Computed values

## GaCoFeV (No. 216), -0.8% uniaxial strain along [001]
MS1 results
electronic density of states near the Fermi level (within about 0.2 eV): 0.490 states/eV per atom
mean Fermi speed: 2.075 10⁵ m/s
spin polarization near the Fermi level: 99.33 %
highest spin moment of any atom: 0.807 Bohr magnetons
energy relative to the unstrained structure: 0.130 meV atom⁻¹
σ_uniaxial (tensile > 0): -0.204 GPa

## PdMnYGe2 (No. 119), on the lattice of YMnNiGe2
GAM results
electronic density of states near the Fermi level (within about 0.2 eV): 0.488 states/eV per atom
spin polarization near the Fermi level: -30.13 %
highest spin moment of any atom: 3.669 Bohr magnetons

## Fe4IrMnSi2 (P-4m2)
DFT (r2SCAN) results
electronic density of states near the Fermi level (within about 0.2 eV): 0.490 states/eV per atom
spin polarization near the Fermi level: -10.15 %
highest spin moment of any atom: 2.769 Bohr magnetons

## Bi4AgNi (No. 123)
MN15-L results
electronic density of states near the Fermi level (within about 0.2 eV): 0.393 states/eV per atom

## In4LiY5 (No. 123)
DFT (r2SCAN) results
electronic density of states near the Fermi level (within about 0.2 eV): 0.639 states/eV per atom

## Co4LaSi (No. 65)
DFT (LDA) results
electronic density of states near the Fermi level (within about 0.2 eV): 1.650 states/eV per atom
spin polarization near the Fermi level: -64.59 %
highest spin moment of any atom: 0.810 Bohr magnetons

## Sn5Ir2Ba (No. 71)
BEEF-vdW results
electronic density of states near the Fermi level (within about 0.2 eV): 0.417 states/eV per atom

## AlNi2V (No. 123)
vdW-DF-cx results
electronic density of states near the Fermi level (within about 0.2 eV): 0.927 states/eV per atom
mean Fermi speed: 3.219 10⁵ m/s

## CuRh (No. 156), at 2 GPa
DFT (PBEsol) results
electronic density of states near the Fermi level (within about 0.2 eV): 1.061 states/eV per atom
mean Fermi speed: 3.347 10⁵ m/s

## InPtNb (No. 189), on the lattice of ZrPtIn
DFT (LDA) results
electronic density of states near the Fermi level (within about 0.2 eV): 1.291 states/eV per atom

## ε-plutonium (No. 229)
DFT (r2SCAN) results
remark: not the ground state
electronic density of states near the Fermi level (within about 0.2 eV): 3.244 states/eV per atom
mean Fermi speed: 2.365 10⁵ m/s
spin polarization near the Fermi level: 72.83 %
highest spin moment of any atom: 5.492 Bohr magnetons

## NiLuSi (No. 109), on the lattice of CeNiSi
PBEsol+SOC results
electronic density of states near the Fermi level (within about 0.2 eV): 0.676 states/eV per atom

## Ni6CoFe (No. 123)
WC results
electronic density of states near the Fermi level (within about 0.2 eV): 1.338 states/eV per atom
spin polarization near the Fermi level: -77.83 %
highest spin moment of any atom: 2.794 Bohr magnetons

## HfMg2PO6 (No. 146)
r²SCAN+rVV10 results
remark: doubtful: the average over energy may be far from the value at the Fermi level itself, and can even change the other way
electronic density of states near the Fermi level (within about 0.2 eV): 0.485 states/eV per atom

## LaFeSi (P4/nmm), -1.5% biaxial strain in the (100) plane
DFT (LDA) results
electronic density of states near the Fermi level (within about 0.2 eV): 0.890 states/eV per atom

## PuSe2 (plutonium diselenide) (No. 129), +1.5% biaxial strain in the (001) plane
TASK results
electronic density of states near the Fermi level (within about 0.2 eV): 0.908 states/eV per atom
spin polarization near the Fermi level: 85.31 %
highest spin moment of any atom: 5.162 Bohr magnetons

## ScCuPb (P-62m), +1.6% biaxial strain in the (10-10) plane
DFT (PBEsol) results
electronic density of states near the Fermi level (within about 0.2 eV): 0.235 states/eV per atom
energy relative to the unstrained structure: 4.356 meV atom⁻¹
mean in-plane stress σ∥ (positive = tensile): 2.353 GPa

## γ′-Ni3Al (Pm-3m), +1.6% uniaxial strain along [111], other dimensions held
hybrid DFT (HSE06) results
electronic density of states near the Fermi level (within about 0.2 eV): 0.217 states/eV per atom
spin polarization near the Fermi level: 19.74 %
highest spin moment of any atom: 0.564 Bohr magnetons
expt.: unstrained Ni3Al (cubic Cu3Au type (L1_2), Pm-3m): ordered moment = 0.075 μB (for Ni, magnetisation)

## Ir2UGe2 (No. 139), +3% biaxial strain in the (001) plane, other dimensions held
hybrid DFT (HSE06) results
remark: not the ground state
electronic density of states near the Fermi level (within about 0.2 eV): 0.306 states/eV per atom
spin polarization near the Fermi level: 17.90 %
highest spin moment of any atom: 2.783 Bohr magnetons

## Ag2Cu7 (No. 162), +4.5% shear strain between [0001] and [1-100]
DFT (r2SCAN) results
electronic density of states near the Fermi level (within about 0.2 eV): 0.257 states/eV per atom
energy relative to the unstrained structure: 3.829 meV atom⁻¹
shearing stress: 2.017 GPa

## MoVHf3C5 (No. 8)
DFT (PBEsol) results
electronic density of states near the Fermi level (within about 0.2 eV): 0.317 states/eV per atom

## Rh3Au (Cmmm), on the lattice of Pt3Au
DFT (LDA) results
electronic density of states near the Fermi level (within about 0.2 eV): 1.844 states/eV per atom
mean Fermi speed: 2.897 10⁵ m/s

## Zn2IrMgO6 (No. 146), at 15 GPa
DFT (PBEsol) results
electronic density of states near the Fermi level (within about 0.2 eV): 0.574 states/eV per atom

## AlB2-type TaB2 (P6/mmm)
optB88-vdW results
electronic density of states near the Fermi level (within about 0.2 eV): 0.344 states/eV per atom
mean Fermi speed: 8.554 10⁵ m/s